Computed values

Crystal, Symmetry, Case, experiment, Method, Remark, Result
FeB-type TiSi, Pnma, at p = 7.5 GPa, -, DFT-LDA, -, V/N 13.6 Å³ per atom
SrHfZn6Ge3, P-6, ε_biax = +0.8% in the (0001) plane, -, PET-OMat-S (machine-learned potential), -, V/N 18.6 Å³ per atom
B1 AgCl, -, -, "highest zone-centre phonon = 119 cm⁻¹ (25 K, far-infrared reflection)", revPBE+D3(BJ), without LO-TO splitting, highest Γ-point phonon frequency 136 cm⁻¹
Cd2Hg2ZnTe5, R3m, -, -, DFT (PBE), -, a-axis lattice constant 4.631 Å; lattice parameter c 56.75 Å; density 6.284 g/cc; avg. NN distance rNN 2.812 Å; distance from cadmium to the closest atom in its first coordination shell 2.852 Å; longest center-to-vertex distance in the Cd coordination polyhedron 2.867 Å
Ruddlesden-Popper Sr2MnO4, -, -, -, WC, not the ground state; doubtful, N(E) within ~0.2 eV of EF 0.092 states/eV per atom; spin polarization near EF 99.64 %
SrTiO3, Amm2, at the lattice parameters of BaTiO3, unstrained SrTiO3 (Pm-3m): band gap = 3.2 eV (bulk), rev-vdW-DF2, -, theoretical band gap Eg 2.26 eV
Mg3Hg3Se5S, Cm, ε_biax = +1.5% in the (001) plane, -, GLLB-SC, -, average electron effective mass 0.08 m_e
Rh3Si2, P-3m1, "+2% biaxial strain in (0001), no Poisson relaxation", -, DFT (r2SCAN), -, avg. NN distance rNN 2.440 Å; distance from silicon to the closest atom in its first coordination shell 2.413 Å; longest center-to-vertex distance in the Si coordination polyhedron 2.641 Å
YSc3InN5, Cm, ε_biax = +2% in the (010) plane, -, DFT (PBEsol), -, a-axis lattice constant 10.90 Å; lattice parameter b 3.224 Å; lattice parameter c 8.122 Å; density 5.435 g/cc; avg. NN distance rNN 2.248 Å; distance from nitrogen to the closest atom in its first coordination shell 2.206 Å
SiGe, Cm, ε_biax = +2% in the (001) plane, "Si0.5Ge0.5 (alloy, amorphous): optical gap = 1.45 eV (film, hydrogenated a-Si,Ge:H, about 50 at.% Ge, glow discharge, Tauc plot)", hybrid DFT (HSE06), -, theoretical band gap Eg 0.85 eV
PdIrSi2, P2_1/m, -, -, DFT (PBE), -, N(E) within ~0.2 eV of EF 0.242 states/eV per atom
Sr2ZrRuO6, I4/m, -, -, DFT-LDA, -, N(E) within ~0.2 eV of EF 0.313 states/eV per atom; spin polarization near EF -65.46 %; maximum site-projected spin moment 1.384 μ_B
GaP, R-3m, "+1% biaxial strain in the (11-20) plane, other dimensions held", unstrained GaP (F-43m): highest zone-centre phonon = 364.2 cm⁻¹ (far-infrared ellipsometry), DFT (PBEsol), without LO-TO splitting, highest Γ-point phonon frequency 446 cm⁻¹
CdHgZn2S4, P3m1, "+3% biaxial strain in (0001), no Poisson relaxation", -, HSE06@PBE, -, theoretical minimum vertical band gap 1.568 eV
Ca2TiSnO6, Pmm2, -, -, DFT (r2SCAN), doubtful: the cell is unstable against strain in DFT, VRH shear modulus G 62.98 GPa; VRH-averaged elastic modulus E 165.1 GPa; ν (Hill average) 0.311; longitudinal sound speed in the polycrystalline material 7.107 km/s; shear sound speed (polycrystalline) 3.722 km/s; Debye temperature derived from elastic moduli 533.8 K
W3MoO12, I4mm, -, -, PET-OMat-S (machine-learned potential), without LO-TO splitting, highest Γ-point phonon frequency 996 cm⁻¹